Computed values

Q: What does SG4 give for PuRh3 [Pm-3m] (+3.6% biaxial strain in the (111) plane) (remark: without LO-TO splitting)?
A: The highest optical phonon frequency at Γ is 191 cm^-1.

Q: What does evGW@r²SCAN give for AgCdAlTe3 [Cm] (+0.8% biaxial strain in the (001) plane)?
A: The calculated E_gap is 1.61 eV.

Q: What does optB88-vdW give for BaIrRh2In4 [R-3m] (+3% biaxial strain in the (11-20) plane)?
A: The calculated E_gap is 0.00 eV.

Task: estimate the LDA result for V4CuTe8 [F-43m].
Answer: total magnetic moment per atom 0.45 μB per atom

Task: estimate the r²SCAN+D4 result for Ca2AlO4 [I4/mmm].
Answer: electronic density of states near the Fermi level (within about 0.2 eV) 0.902 states/eV per atom

Q: What does PBEsol+DMFT give for RhNi3Cu4 [I4/mmm] (at 20 GPa)?
A: The max. long-lived d moment (PM state) is 0.305 μ_B, the largest unscreened (instantaneous) d-shell local moment is 1.124 μ_B and the mass enhancement m*/m is 1.702.

Q: What does r²SCAN give for Li3TaNb2Co3Al3 [Imm2] (Imm2 order with 100% unlike pairs)?
A: The a is 4.180 Å, the lattice parameter b is 12.54 Å, the unit-cell edge length c is 5.913 Å, the ρ_calc is 6.912 g/cc and the mean nearest-neighbour distance is 2.553 Å.

Q: What does PET-OMat-S (machine-learned potential) give for Ni2Cu2InBi [P-6m2] (remark: without LO-TO splitting)?
A: The highest optical phonon frequency at Γ is 194 cm^-1.

Task: estimate the LDA result for AlHf2NbO8 [I-4m2].
Answer: hole eff. mass (directional harmonic avg.) 1.945 m₀

Task: estimate the PBEsol result for Co3CuAl3 [R3m] (+3% uniaxial strain along [0001], other dimensions held) (remark: doubtful).
Answer: mean nearest-neighbour distance 2.491 Å, shortest center-to-vertex distance in the Co coordination polyhedron 2.419 Å and longest Co–X distance (X = first-shell neighbor) 2.654 Å

Q: What does PBEsol give for Sr2IrPt3In4 [P-4m2] (at 6 GPa) (remark: doubtful)?
A: The electronic density of states near the Fermi level (within about 0.2 eV) is 0.501 states/eV per atom.

Q: What does MACE-MPA-0 (machine-learned potential) give for Ti2NbVO8 [P2/m] (+1% biaxial strain in the (001) plane)?
A: The total energy per atom referenced to zero strain is 1.758 meV atom⁻¹ and the average in-plane stress (σxx + σyy)/2 (tensile > 0) is 2.491 GPa.

Q: What does HSE06 give for Ca3Ti2O7 [Cmc21]?
A: The calculated smallest direct gap is 4.057 eV.
Experiment gives it a band gap of 3.94 eV (single crystal, 300 K, optical absorption).

Q: What does MACE-MPA-0 (machine-learned potential) give for ScIrCo2 [P4/mmm]?
A: The C44 is 86.86 GPa, the Poisson's ratio (Voigt–Reuss–Hill average) is 0.349, the polycrystalline longitudinal sound velocity is 4.587 km/s, the speed of sound (shear waves, polycrystal) is 2.212 km/s and the θD from elastic constants is 308.7 K.

Task: estimate the r²SCAN result for TlFeH6 [R-3] (remark: not the ground state).
Answer: electronic density of states near the Fermi level (within about 0.2 eV) 0.423 states/eV per atom, spin polarization around the Fermi energy -73.36 % and maximum spin magnetic moment on a single atom 2.201 μ_B

Q: What does DD-PBE0 give for CO2 [R-3m] (at 1.5 GPa)?
A: The calculated smallest direct gap is 12.76 eV.